We ran r2SCAN on Al on the Si site (Al<sub>Si</sub>) (5-fold site) in ordered CaPd<sub>2</sub>Sn<sub>0.5</sub>Si<sub>1.5</sub> [P-4m2] (1-in-12 replacement) and found that its ΔE<sub>sub</sub> is 0.13 eV.

We ran PBEsol on the (11-20) surface of CdInSbS [R3m] (6.6 Å film) and found that its ionization potential (IP) is 5.11 eV.

When the (1 1 0) face of HfNiGe [F-43m] (slab thickness = 6.1 Å) is calculated with vdW-DF3-opt2 (remark: doubtful: it includes the strain energy of another functional's geometry), the specific surface energy is 2.40 J/m².

When a neutral O vacancy (next to 1 Ca, 1 In and 1 Os) in Ca2OsInO6 [P21/c] (40-atom cell, from the pure elements) is calculated with PBEsol (remark: not the ground state), the ΔE<sub>f</sub> is 4.28 eV.

When RuWO<sub>5</sub> [Amm2] is calculated with PBEsol, the DOS within ~0.4 eV of E<sub>F</sub> is 0.260 states/eV per atom.

We ran r2SCAN on the (001) surface of Sr2LaF8 [Immm] (6.1 Å film) and found that its electron work function is 6.54 eV.

When a neutral Si antisite on the Cu site (Si<sub>Cu</sub>) in AuCuSi<sub>2</sub> [P2/m] (32-atom supercell, referenced to the pure elements) is calculated with vdW-DF2 (remark: doubtful: it includes the strain energy of another functional's geometry), the ΔE<sub>f</sub> is 2.15 eV.

When Al on the Hg site (Al<sub>Hg</sub>) (site 2 of 2) in Hg<sub>2</sub>SiS<sub>4</sub> [I-4] (1-in-10 replacement) is calculated with PET-OMAD-S (machine-learned potential), the ΔE<sub>sub</sub> is -1.91 eV.

We ran r2SCAN+SOC on an isolated sheet of MoReS<sub>3</sub>Se [Cm] (3L) and found that its DOS within ~0.2 eV of E<sub>F</sub> is 0.477 states/eV per atom.

We ran r2SCAN on the (0 1 0) face of AuSn<sub>3</sub>Sb [P2<sub>1</sub>/c] (slab thickness = 6.7 Å) and found that its mean nearest-neighbour (NN) spacing is 2.819 Å, its slab thickness between the outermost nuclei is 5.735 Å and its minimum nearest-neighbour distance is 2.727 Å.

When cubic perovskite BaNbO<sub>3</sub> is calculated with r2SCAN, the average volume per atom is 13.8 Å³ per atom. As measured, it has a volume of 13.18 Å³/atom (diffraction).

When a neutral Pd vacancy (V<sub>Pd</sub>) (site 4 of 4) in Zr<sub>2</sub>Pd<sub>9</sub>Cu [P4/mmm] (24-atom supercell, referenced to the pure elements) is calculated with LDA (remark: doubtful: it includes the strain energy of another functional's geometry), the ΔE<sub>f</sub> is 2.26 eV.

When VSn<sub>2</sub> [P6<sub>2</sub>22] is calculated with PET-OMat-S (machine-learned potential), the average volume per atom is 19.8 Å³ per atom. In the lab, VSn2 (Fddd) shows a volume of 20.24 Å³/atom (diffraction).

We ran r2SCAN on a neutral C interstitial in Co2Al3Si [Fd-3m] (24-atom cell) and found that its maximum displacement of a host atom from its unrelaxed position is 0.070 Å.

We ran r2SCAN on Al on the Zn site (Al<sub>Zn</sub>) in SrZn<sub>2</sub>P<sub>2</sub> [P-3m1] (1-in-12 replacement) and found that its ΔE<sub>sub</sub> is 0.34 eV.

When the (1 1 0) face of AuAg<sub>4</sub> [I4/m] (slab thickness = 4.5 Å) is calculated with PBEsol, the electron work function is 4.27 eV.

When the (1 0 1) face of CaPd<sub>2</sub>Au<sub>4</sub> [I4/mmm] (slab thickness = 12.7 Å) is calculated with HSE06, the electron work function is 4.82 eV.

We ran r2SCAN on a neutral Co vacancy (V<sub>Co</sub>) (14-fold site) in FeCo<sub>3</sub>Al<sub>2</sub> [P4/mmm] (24-atom host supercell) (remark: doubtful) and found that its mean outward relaxation of the nearest neighbours around the defect is -0.025 Å and its maximum displacement of a host atom from its unrelaxed position is 0.052 Å.

We ran HISS on a neutral Hf antisite on the Zr site (Hf<sub>Zr</sub>) in Hf<sub>2</sub>ZrCr<sub>2</sub>N<sub>5</sub> [R-3m] (40-atom host supercell) and found that its cell spin magnetic moment is 22.23 μ_B and its maximum local spin moment is 2.651 μ_B.

We ran r2SCAN+SOC on Au on the Zn site (Au<sub>Zn</sub>) in Ca<sub>2</sub>Ag<sub>5</sub>Zn<sub>2</sub> [P4/mmm] (1-in-8 replacement) and found that its DOS within ~0.4 eV of E<sub>F</sub> is 0.365 states/eV per atom.

When the (001) surface of ScSeS [C2/m] (15.1 Å film) is calculated with PET-OMAD-S (machine-learned potential), the specific surface energy is 0.37 J/m².

When the (100) surface of Sc2Te [C2/m] (7.5 Å film) is calculated with PBEsol, the mean nearest-neighbour (NN) spacing is 2.918 Å, the slab thickness between the outermost nuclei is 5.260 Å and the minimum nearest-neighbour distance is 2.878 Å.

When Mo substituting for Fe in FeAl [Pm-3m] (1 in 16) is calculated with PBEsol, the DOS within ~0.4 eV of E<sub>F</sub> is 1.198 states/eV per atom, the spin polarization near E<sub>F</sub> is -49.67 %, the cell spin magnetic moment is 11.71 μ_B and the maximum local spin moment is 1.027 μ_B.

When a neutral Cd antisite on the Al site (Cd<sub>Al</sub>) (site 1 of 2) in CdAl<sub>2</sub>SnO<sub>6</sub> [R3] (40-atom supercell, referenced to the pure elements) is calculated with TPSS (remark: doubtful: it includes the strain energy of another functional's geometry), the ΔE<sub>f</sub> is 8.24 eV.